DFT results

Crystal	Symmetry	System	Theory	Remark	Result	experiment
BiZnO2I	I4mm	-	r2SCAN+D4	-	effective mass of electrons 0.28 m₀	-
Pd3Ta2	Fmmm	-	r2SCAN+SOC	-	atomic volume 16 Å3/atom	-
NiAuIn2	P-3m1	-	DFT (PBEsol)	-	DOS within ~0.4 eV of EF 0.447 states/eV per atom	-
Al2W2S5O3	P1	-	hybrid DFT (HSE06)	-	formation energy referenced to the P21/c phases of WAlO4 and WAlS4 44.67 meV atom⁻¹	-
RuLiSb2O6	R3	-	DFT (PBEsol)	-	wavenumber of the lowest-lying optical phonon at the Brillouin zone centre (negative if imaginary) 118.6 cm-1	-
Al2GaIn3As6	P-4m2	-	DFT (r2SCAN)	-	wavenumber of the lowest-lying optical phonon at the Brillouin zone centre (negative if imaginary) 45.70 cm-1; directionally averaged lattice thermal conductivity κL at room temperature 19.64 W/(m·K); lattice thermal conductivity κ⊥ (normal to c) at room temperature 22.46 W/(m·K); c-axis lattice thermal conductivity at room temperature 14.00 W/(m·K); Tr(κL)/3 at room temperature with zero isotopic mass variance 19.70 W/(m·K)	-
Cu2BrI	P42cm	-	r2SCAN+D3(BJ)	doubtful	effective mass of electrons 0.45 m₀	-
InRaO6I	P312	-	PET-MAD-S 1.6 (machine-learned potential)	without LO-TO splitting	highest phonon wavenumber at q = 0 (without LO–TO splitting) 646 cm-1	-
Cd5S4Se	Cm	+4.5% uniaxial strain along [010]	PET-OMat-S (machine-learned potential)	-	atomic volume 27 Å3/atom	-
In2AuLaSi	Imm2	-	DFT (PBEsol)	-	ΔHf -0.4 eV per atom	-
PdCsO6Br	P312	-	DFT (PBEsol)	-	wavenumber of the lowest-lying optical phonon at the Brillouin zone centre (negative if imaginary) 52.09 cm-1; direction-averaged optical dielectric constant 4.988; directionally averaged long-wavelength refractive index 2.233	-
Pt2Mo	Immm	-1.5% uniaxial strain along [100]	DFT (PBEsol)	-	DOS within ~0.2 eV of EF 0.605 states/eV per atom; ⟨vF⟩ 5.393 10⁵ m/s; ΔE vs. the undeformed cell 4.281 meV atom⁻¹; uniaxial stress σ (positive in tension) -6.456 GPa	-
Cu3Hf2Sc	P4/mmm	-	DFT (r2SCAN)	-	ΔHf -0.1 eV per atom	-
Ba10LaMg	I4/mmm	-	HLE17	-	calculated electronic band gap 0.0 eV	-
rock-salt SnTe	Fm-3m	+2% biaxial strain in the (111) plane	DFT (PBEsol)	doubtful: the k-mesh, or the interpolation on it, may be too coarse; without LO-TO splitting	highest phonon wavenumber at q = 0 (without LO–TO splitting) 39 cm-1	unstrained SnTe (rock salt, Fm-3m): zone-centre TO phonon 3.2 meV, or 25.8 cm⁻¹ (4 K)
Al3CuAs2Se2	P-4m2	-	DFT (LDA)	-	atomic volume 22 Å3/atom	-
MgMoO4	P21/c	-	DFT (r2SCAN)	-	atomic volume 27 Å3/atom	MgMoO4 (C2/m): volume 13.23 Å³/atom (293 K, diffraction)
ZnCdMg2Se4	P-4m2	-	PET-OMat-S+D3(BJ) (machine-learned potential)	-	G_VRH 16.92 GPa; isotropic Young's modulus in the Voigt–Reuss–Hill (VRH) scheme 45.81 GPa; elastic constant C11 80.89 GPa; elastic constant C12 30.13 GPa; elastic constant C13 45.65 GPa; elastic constant C33 66.23 GPa	-
Cd4MgSSe4	R3m	on the lattice of MgZn4SSe4	DFT (r2SCAN)	-	average nearest-neighbor distance 2.435 Å; mean Cd-site bond distance (CN = 4) 2.469 Å	-
Al3Cu2	P-3m1	on the lattice of Ru2Al3	DFT (r2SCAN)	-	average nearest-neighbor distance 2.490 Å; mean Cu-site bond distance (CN = 11) 2.655 Å	-
Li2GeTe3	Imm2	-	DFT (PBEsol)	-	atomic volume 29 Å3/atom	-
CuAg2Mg	I4/mmm	-1.2% biaxial strain in the (110) plane	EAM (force field)	without LO-TO splitting	highest phonon wavenumber at q = 0 (without LO–TO splitting) 326 cm-1	-
KMg2Cd2As3	R-3m	-	SevenNet-l3i5 (machine-learned potential)	-	bulk elastic modulus 33 GPa	-
Sr4SeTe3	Cmmm	-	CAM-B3LYP	-	ΘD (elastic) 227.1 K	-
Mg7BaO8	P-6m2	-	DFT (r2SCAN)	-	harmonic average of the effective mass of holes over crystal directions 1.317 m₀	-
CoIrGeSi	Pmn21	on the lattice of IrPdGeSi	DFT (r2SCAN)	-	average nearest-neighbor distance 2.395 Å; mean Co-site bond distance (CN = 10) 2.692 Å	-
Sc2B3N5	Imm2	-	TPSSh	-	calculated minimum direct energy gap 0.252 eV	-
Al2FeMn	P4/mmm	+1% biaxial strain in the (100) plane	hybrid DFT (HSE06)	-	DOS within ~0.2 eV of EF 0.316 states/eV per atom; spin polarization near the Fermi level -35.68 %; maximum site-projected spin moment 3.614 μB; ΔE vs. the undeformed cell -16.14 meV atom⁻¹; mean in-plane normal stress in the tension-positive convention -4.109 GPa	-
Ba2H3Cl	P-3m1	-	AFQMC	-	cohesive energy 3.263 eV per atom	-
LuRb3BrCl5	P1	-	DFT (PBEsol)	-	wavenumber of the lowest-lying optical phonon at the Brillouin zone centre (negative if imaginary) 25.68 cm-1; direction-averaged optical dielectric constant 2.598; directionally averaged long-wavelength refractive index 1.612	-
MgSe (magnesium selenide)	P42/mnm	+1.12% shear strain between [001] and [110]	PET-MAD-S 1.6 (machine-learned potential)	-	directionally averaged lattice thermal conductivity κL at room temperature 9.322 W/(m·K); lattice thermal conductivity κ⊥ (normal to c) at room temperature 8.268 W/(m·K); c-axis lattice thermal conductivity at room temperature 11.43 W/(m·K); Tr(κL)/3 at room temperature with zero isotopic mass variance 9.758 W/(m·K)	-
Hf3Si4C7	R3m	-	DFT (PBEsol)	without LO-TO splitting	highest phonon wavenumber at q = 0 (without LO–TO splitting) 848 cm-1	-